{"formula": "Heusler VRu2Si", "case": "at 7.5 GPa", "xc": "HISS", "remark": "not the ground state", "density of states within about 0.2 eV of the Fermi level [states/eV per atom]": 0.404, "spin polarisation near the Fermi level [%]": 97.54, "largest spin moment on one atom [μB]": 1.181}
{"formula": "monoclinic TaNbCSe2", "sg": "C2/m", "xc": "BEEF-vdW", "density of states within about 0.2 eV of the Fermi level [states/eV per atom]": 0.183}
{"formula": "hexagonal Be5Hf", "sg": "P6/mmm", "xc": "rSCAN", "density of states within about 0.2 eV of the Fermi level [states/eV per atom]": 0.231}
{"formula": "Sc3Pt2Au", "sg": "P4/mmm", "xc": "LDA", "density of states within about 0.2 eV of the Fermi level [states/eV per atom]": 0.673}
{"formula": "orthorhombic TaPt2", "sg": "Cmcm", "case": "under +4.5% shear between [001] and [100]", "xc": "r2SCAN+rVV10", "density of states within about 0.2 eV of the Fermi level [states/eV per atom]": 0.356}
{"formula": "orthorhombic LaAg3Si2", "sg": "Cmmm", "case": "fixed LaAg3Al2 cell", "xc": "r²SCAN", "density of states within about 0.2 eV of the Fermi level [states/eV per atom]": 0.363, "Drude plasma energy (mean over directions) [eV]": 5.436, "resistivity times mean free path, ρλ (mean over directions) [10⁻¹⁶ Ω m²]": 13.69}
{"formula": "tetragonal V3Al", "sg": "P4/mmm", "case": "under biaxial strain of -1.6% in the (100) plane", "xc": "LAK", "density of states within about 0.2 eV of the Fermi level [states/eV per atom]": 0.711, "mean Fermi velocity [10⁵ m/s]": 2.903}
{"formula": "Hf2VTiN4", "sg": "Pmm2", "case": "on the lattice of Hf2ZrTiN4", "xc": "GGA-PBEsol", "density of states within about 0.2 eV of the Fermi level [states/eV per atom]": 0.485, "spin polarisation near the Fermi level [%]": 17.96, "largest spin moment on one atom [μB]": 0.899}
{"formula": "trigonal Ir2Ni", "sg": "P-3m1", "case": "+1% strain applied along the [11-20] axis", "xc": "r²SCAN", "density of states within about 0.2 eV of the Fermi level [states/eV per atom]": 1.092, "mean Fermi velocity [10⁵ m/s]": 4.437, "spin polarisation near the Fermi level [%]": -22.77, "largest spin moment on one atom [μB]": 0.556, "energy relative to the unstrained cell [meV/atom]": 1.973, "uniaxial stress, positive in tension [GPa]": 4.641}
{"formula": "FeB", "sg": "Cmcm", "case": "+1.2% biaxial strain in the (001) plane", "experimental value": "unstrained FeB (Pnma): ordered moment 1.1 μB (for Fe, 4 K, magnetisation)", "xc": "HSE06", "remark": "doubtful: the cells may be in different spin or electronic states, so their differences needn't come from the stated change", "density of states within about 0.2 eV of the Fermi level [states/eV per atom]": 0.226, "spin polarisation near the Fermi level [%]": -25.20, "largest spin moment on one atom [μB]": 3.006, "energy relative to the unstrained cell [meV/atom]": -5.174, "mean in-plane stress, positive in tension [GPa]": 1.484}
{"formula": "Zr3Te5Se", "sg": "R3", "xc": "BEEF-vdW", "density of states within about 0.2 eV of the Fermi level [states/eV per atom]": 0.265}
{"formula": "rutile molybdenum dioxide", "xc": "optB88-vdW", "density of states within about 0.2 eV of the Fermi level [states/eV per atom]": 0.434, "spin polarisation near the Fermi level [%]": 37.11, "largest spin moment on one atom [μB]": 1.795}
{"formula": "tetragonal Cd2OTe", "sg": "I-42d", "case": "under biaxial strain of +3% in the (001) plane", "xc": "LDA", "density of states within about 0.2 eV of the Fermi level [states/eV per atom]": 0.174}
{"formula": "B19′ NiTi", "xc": "TASK", "density of states within about 0.2 eV of the Fermi level [states/eV per atom]": 0.433, "mean Fermi velocity [10⁵ m/s]": 3.044}
{"formula": "Sc2Si3Ge", "sg": "R-3m", "case": "on the lattice of Sc2Al3Ge", "xc": "HSE06", "remark": "doubtful", "density of states within about 0.2 eV of the Fermi level [states/eV per atom]": 0.869}
{"formula": "tetragonal Rh2AuAl", "sg": "P4/mmm", "xc": "HSE06", "density of states within about 0.2 eV of the Fermi level [states/eV per atom]": 0.727, "mean Fermi velocity [10⁵ m/s]": 3.847, "elastic constant C11 [GPa]": 337.4, "elastic constant C12 [GPa]": 104.2, "elastic constant C13 [GPa]": 196.1, "elastic constant C33 [GPa]": 250.6}